DFT results

ordered Sn0.25Si0.25Ge0.5 (P-4m2, #115), +2% biaxial strain in the (001) plane, other dimensions held
functional: LDA
calculated Eg: 0.00 eV

ordered Ga0.5Al0.5As0.5P0.5 (Pmm2, #25), at 4.5 GPa
functional: TASK
calculated Eg: 1.97 eV

Ge2SiN4 (Pm, #6)
functional: PBE
calculated Eg: 2.94 eV

ordered CoPdSi0.5Ge0.5 (P3m1, #156)
functional: PBE+rVV10L
calculated Eg: 0.00 eV

Co3Pd2Si10 (C2/m, #12)
functional: r2SCAN
calculated Eg: 0.00 eV

Ga3PAs2 (Imm2, #44), +3.38% shear strain between [010] and [100]
functional: PBEsol
calculated Eg: 0.77 eV

cubic perovskite strontium stannate, at 5 GPa
functional: B3LYP
calculated Eg: 3.43 eV
observed: SrSnO3 (perovskite, Pnma) at ambient pressure: optical gap 4.06 eV

MoReTe4, atomically thin sheet, +1.6% uniaxial strain along a shortest lattice vector
functional: LDA
calculated Eg: 0.00 eV

Pb2HfSnO6 (P4/mmm, #123), at 20 GPa
functional: r2SCAN
calculated Eg: 3.07 eV

lead tellurite (PbTeO3) (P21/m, #11), +2% uniaxial strain along [010], other dimensions held
functional: HSE06@PBE
calculated Eg: 3.48 eV

Ta2NbBiO10 (Amm2, #38)
functional: PBE0
calculated Eg: 3.31 eV

PdPtCo2O4 (C2/m), +3% biaxial strain in the (100) plane
functional: PBEsol
calculated Eg: 0.00 eV

Pb2SnTiO6 (P21/c)
functional: r2SCAN
calculated Eg: 1.84 eV

Al2GaP2As (P3m1, #156)
functional: LDA (VWN)
calculated Eg: 1.14 eV

wurtzite silicon carbide, -1.5% uniaxial strain along [0001], other dimensions held
functional: PBEsol
calculated Eg: 2.17 eV
observed: unstrained SiC (2H, P63mc): band gap 3.3 eV

BeAu2 (I4/mmm, #139)
functional: LAK
remark: doubtful: it relaxed to a cell whose proportions differ from the given one's by over 8%
calculated Eg: 0.00 eV

wurtzite CdS (P63mc), at 3 GPa
functional: PBE
calculated Eg: 1.23 eV
observed: CdS (P63mc) at ambient pressure: band gap 2.58 eV (at 1.3 K)

ordered W0.5Mo0.5S2, atomically thin sheet, +1.5% biaxial strain in its plane
functional: PBE
calculated Eg: 1.38 eV

VPtSi (P-62m)
functional: PBE
remark: not the ground state
calculated Eg: 0.00 eV

MgZn2Te3 (P3m1, #156)
functional: r²SCAN0
calculated Eg: 3.10 eV

La2Tl (P63/mmc, #194)
functional: LDA
calculated Eg: 0.00 eV

C3Si (P-4m2, #115), -2% biaxial strain in the (001) plane
functional: HSE06
calculated Eg: 1.87 eV

CoNi3Si4 (Pmc21, #26)
functional: PBE+D2
calculated Eg: 0.00 eV

Ba2BiTaO6 (P4/mmm, #123), on the lattice of Sr2BiTaO6
functional: r2SCAN
calculated Eg: 0.00 eV
observed: Ba2BiTaO6 (R-3): band gap 3.2 eV (film, 40 nm, optical absorption)